Simulation summary

At the PBE+D3(BJ) level, InTe in P63/mmc (-1.2% biaxial strain in the (0001) plane) shows a lattice parameter a of 4.258 angstrom, a unit cell dimension c of 17.67 angstrom, a density of 5.804 g/cm3, a mean nearest-neighbour distance of 2.815 angstrom, a shortest bond length from In to its first coordination sphere of 2.782 angstrom and a longest In bond length in the first coordination shell of 2.847 angstrom. When unstrained InTe (tetragonal, I4/mcm) is measured, the density is 6.29 g/cm³.

According to PBEsol, Li₅BiO in F4̄3m, cubic (under 8 GPa pressure) has a lattice parameter a of 7.265 angstrom, a density of 4.498 g/cm3, a mean nearest-neighbour distance of 2.031 angstrom, a shortest bond length from Li to its first coordination sphere of 1.638 angstrom, a longest Li bond length in the first coordination shell of 3.146 angstrom and a ΔV/V of -19.63 %.

At the PBE level, PbSnSe₂ in R3̄m, rhombohedral shows a lattice parameter a of 4.341 angstrom, a unit cell dimension c of 21.28 angstrom, a density of 6.939 g/cm3 and a mean nearest-neighbour distance of 3.055 angstrom.

According to PBE+D3(BJ), ScGaS3 in P3m1 (at 1.5 GPa) has a lattice parameter a of 3.663 angstrom, a unit cell dimension c of 8.728 angstrom, a density of 3.453 g/cm3, a mean nearest-neighbour distance of 2.342 angstrom, a longest S bond length in the first coordination shell of 2.475 angstrom and a ΔV/V of -3.127 %.

At the PBEsol level, BaMnSb₂ in I4/mmm, tetragonal shows a lattice parameter a of 4.373 angstrom, a unit cell dimension c of 24.03 angstrom, a density of 6.299 g/cm3 and a mean nearest-neighbour distance of 2.996 angstrom. In experiments on BaMnSb2 (I4/mmm), a = 4.53, c = 24.34 Å (diffraction).

According to PBEsol, W₃MoO₁₂ in I4mm, tetragonal (-1.2% biaxial strain parallel to (001)) has a lattice parameter a of 7.434 angstrom, a unit cell dimension c of 7.970 angstrom, a density of 6.330 g/cm3, a mean nearest-neighbour distance of 1.814 angstrom, a shortest bond length from Mo to its first coordination sphere of 1.727 angstrom and a longest Mo bond length in the first coordination shell of 1.877 angstrom.

According to PBEsol, Fe₃Ni₂ in Fmmm, orthorhombic (+0.5% biaxial strain parallel to (001)) has a lattice parameter a of 3.059 angstrom, a lattice parameter b of 3.776 angstrom, a unit cell dimension c of 18.82 angstrom, a density of 8.704 g/cm3, a mean nearest-neighbour distance of 2.401 angstrom and a shortest bond length from Fe to its first coordination sphere of 2.397 angstrom.

According to PBE+U, BaLaCr₂O₆ in Pmn2₁, orthorhombic has a lattice parameter a of 7.985 angstrom, a lattice parameter b of 5.566 angstrom and a unit cell dimension c of 5.570 angstrom.

According to PBEsol, LiAgCuSe₂ in C2/m, monoclinic has a lattice parameter a of 7.443 angstrom, a lattice parameter b of 6.698 angstrom, a unit cell dimension c of 5.341 angstrom, a density of 5.343 g/cm3, a mean nearest-neighbour distance of 2.537 angstrom and an angle β between the conventional lattice vectors a and c of 128.3 deg.

At the PBE+U level, Na2CoCrO4 in C2/c shows a lattice parameter a of 11.21 angstrom, a lattice parameter b of 5.941 angstrom, a unit cell dimension c of 5.139 angstrom and an angle β between the conventional lattice vectors a and c of 107.8 deg.

At the PBEsol level, In₂PbP₂ in Cmcm, orthorhombic shows a lattice parameter a of 3.225 angstrom, a lattice parameter b of 13.35 angstrom, a unit cell dimension c of 11.27 angstrom, a density of 6.830 g/cm3, a mean nearest-neighbour distance of 2.573 angstrom and a shortest bond length from In to its first coordination sphere of 2.636 angstrom.

According to rev-vdW-DF2, WMoSeTe₃ in P3m1, trigonal has a lattice parameter a of 3.478 angstrom, a unit cell dimension c of 13.81 angstrom, a density of 8.512 g/cm3 and a mean nearest-neighbour distance of 2.675 angstrom.

According to PBEsol, HfPtSi in Pnma (-1% biaxial strain in the (001) plane) has a lattice parameter a of 6.460 angstrom, a lattice parameter b of 3.826 angstrom, a unit cell dimension c of 7.552 angstrom, a density of 14.29 g/cm3, a mean nearest-neighbour distance of 2.541 angstrom and a shortest bond length from Hf to its first coordination sphere of 2.699 angstrom. Experimentally, HfPtSi (Pnma) has a = 6.55, b = 3.881, c = 7.505 Å (quoted from experiment, on the paper's own axes).

According to PBE, PtNiCu₆ in P4/mmm, tetragonal has a lattice parameter a of 3.682 angstrom, a unit cell dimension c of 7.277 angstrom, a density of 10.69 g/cm3, a mean nearest-neighbour distance of 2.552 angstrom, a shortest bond length from Cu to its first coordination sphere of 2.535 angstrom and a longest Cu bond length in the first coordination shell of 2.642 angstrom.

According to PBE+U, Eu₃La₃Al₂₂ in Cm, monoclinic has a lattice parameter a of 16.62 angstrom, a lattice parameter b of 4.428 angstrom, a unit cell dimension c of 16.60 angstrom and an angle β between the conventional lattice vectors a and c of 103.9 deg.

At the rVV10 level, Pb₃MgO₄ in P4/mmm, tetragonal shows a lattice parameter a of 3.547 angstrom, a unit cell dimension c of 11.03 angstrom, a density of 8.496 g/cm3 and a mean nearest-neighbour distance of 2.261 angstrom.

At the PBEsol level, Ge2Bi2SeSTe3 in Cm (at 8 GPa) shows a lattice parameter a of 12.74 angstrom, a lattice parameter b of 5.647 angstrom, a unit cell dimension c of 8.814 angstrom, a density of 7.844 g/cm3, a mean nearest-neighbour distance of 2.681 angstrom and a shortest bond length from Ge to its first coordination sphere of 2.408 angstrom.

According to PBE, WTiO₄ in Pmn2₁, orthorhombic has a lattice parameter a of 2.865 angstrom, a lattice parameter b of 9.614 angstrom, a unit cell dimension c of 4.812 angstrom, a density of 7.410 g/cm3, a mean nearest-neighbour distance of 1.951 angstrom and a shortest bond length from O to its first coordination sphere of 1.899 angstrom.

According to PBEsol, BaSrZr₂O₆ in P4/mmm, tetragonal (+2% biaxial strain parallel to (001)) has a lattice parameter a of 4.245 angstrom, a unit cell dimension c of 8.248 angstrom, a density of 5.623 g/cm3, a mean nearest-neighbour distance of 2.261 angstrom, a shortest bond length from Sr to its first coordination sphere of 2.923 angstrom and a longest Sr bond length in the first coordination shell of 3.002 angstrom.

According to PBE+U, Mn₂OF₃ in Imma, orthorhombic has a lattice parameter a of 6.325 angstrom, a lattice parameter b of 6.984 angstrom and a unit cell dimension c of 6.786 angstrom.

At the PBEsol level, molybdenum tetraboride in Immm, orthorhombic (+1% biaxial strain parallel to (001)) shows a lattice parameter a of 2.972 angstrom, a lattice parameter b of 5.002 angstrom, a unit cell dimension c of 5.748 angstrom, a density of 5.410 g/cm3, a mean nearest-neighbour distance of 1.860 angstrom and a shortest bond length from B to its first coordination sphere of 1.775 angstrom. Experimentally, unstrained MoB4 (hexagonal) has a density of 6.18 g/cm³ (theoretical density from lattice).

According to r2SCAN, Zn₂SeTe in P3m1, trigonal ([0001] axis strained uniaxially by -3.6%) has a lattice parameter a of 4.198 angstrom, a unit cell dimension c of 19.77 angstrom, a density of 5.569 g/cm3, a mean nearest-neighbour distance of 2.493 angstrom, a shortest bond length from Se to its first coordination sphere of 2.423 angstrom and a longest Se bond length in the first coordination shell of 2.514 angstrom.

At the PBE level, Ti2AlC MAX phase in P63/mmc (at 3 GPa) shows a lattice parameter a of 3.046 angstrom, a unit cell dimension c of 13.63 angstrom, a density of 4.084 g/cm3, a mean nearest-neighbour distance of 2.291 angstrom, a shortest bond length from Al to its first coordination sphere of 2.866 angstrom and a longest Al bond length in the first coordination shell of 3.046 angstrom. Experiment gives Ti2AlC (P63/mmc) at ambient pressure a = 3.04, c = 13.6 Å (powder, XRD) and a density of 4.11 g/cm³.

At the PBE level, Cr5FeAs3 in Imm2 shows a lattice parameter a of 6.949 angstrom, a lattice parameter b of 10.72 angstrom and a unit cell dimension c of 6.446 angstrom.

According to PBEsol, Zn₂Ga₃AlO₈ in R3̄m, rhombohedral has a lattice parameter a of 5.874 angstrom, a unit cell dimension c of 14.27 angstrom, a density of 5.781 g/cm3 and a mean nearest-neighbour distance of 1.951 angstrom.

At the PBE+U level, BaEu₂Zr₂Te₇ in Cccm, orthorhombic shows a lattice parameter a of 8.125 angstrom, a lattice parameter b of 27.40 angstrom and a unit cell dimension c of 7.919 angstrom.

At the PBE level, TiVO₄ in Pmc2₁, orthorhombic (-1% biaxial strain parallel to (001)) shows a lattice parameter a of 3.771 angstrom, a lattice parameter b of 8.708 angstrom, a unit cell dimension c of 5.958 angstrom, a density of 2.764 g/cm3, a mean nearest-neighbour distance of 1.816 angstrom and a shortest bond length from O to its first coordination sphere of 1.733 angstrom.

At the r2SCAN level, Zn4S3Se in Pm (+0.75% uniaxial strain along [001]) shows a lattice parameter a of 6.315 angstrom, a lattice parameter b of 3.841 angstrom, a unit cell dimension c of 6.724 angstrom, a density of 4.445 g/cm3, a mean nearest-neighbour distance of 2.347 angstrom and a shortest bond length from S to its first coordination sphere of 2.323 angstrom.

According to PBE, Ga₂AlN₃ in Cm, monoclinic (+1.5% biaxial strain parallel to (001)) has a lattice parameter a of 11.91 angstrom, a lattice parameter b of 3.235 angstrom, a unit cell dimension c of 7.494 angstrom, a density of 4.973 g/cm3, a mean nearest-neighbour distance of 1.940 angstrom and a shortest bond length from Al to its first coordination sphere of 1.900 angstrom.

According to PBE, VMoN₂ in P6₃/mmc, hexagonal has a lattice parameter a of 2.795 angstrom, a unit cell dimension c of 11.05 angstrom, a density of 7.772 g/cm3, a mean nearest-neighbour distance of 2.096 angstrom, a shortest bond length from V to its first coordination sphere of 2.066 angstrom and a longest V bond length in the first coordination shell of 2.066 angstrom.

According to PBE+D3(BJ), WMoS2Se2 in P3m1 (at 1.5 GPa) has a lattice parameter a of 3.198 angstrom, a unit cell dimension c of 24.45 angstrom, a density of 7.697 g/cm3, a mean nearest-neighbour distance of 2.452 angstrom, a shortest bond length from W to its first coordination sphere of 2.407 angstrom and a longest W bond length in the first coordination shell of 2.526 angstrom.

According to r2SCAN, petedunnite (CaZnSi2O6) in C2/c has a lattice parameter a of 9.814 angstrom, a lattice parameter b of 8.950 angstrom, a unit cell dimension c of 5.256 angstrom, a density of 3.854 g/cm3, a mean nearest-neighbour distance of 1.730 angstrom and an angle β between the conventional lattice vectors a and c of 105.9 deg. In experiments on it, a = 9.796, b = 8.978, c = 5.251 Å (X-ray diffraction, on the paper's own axes).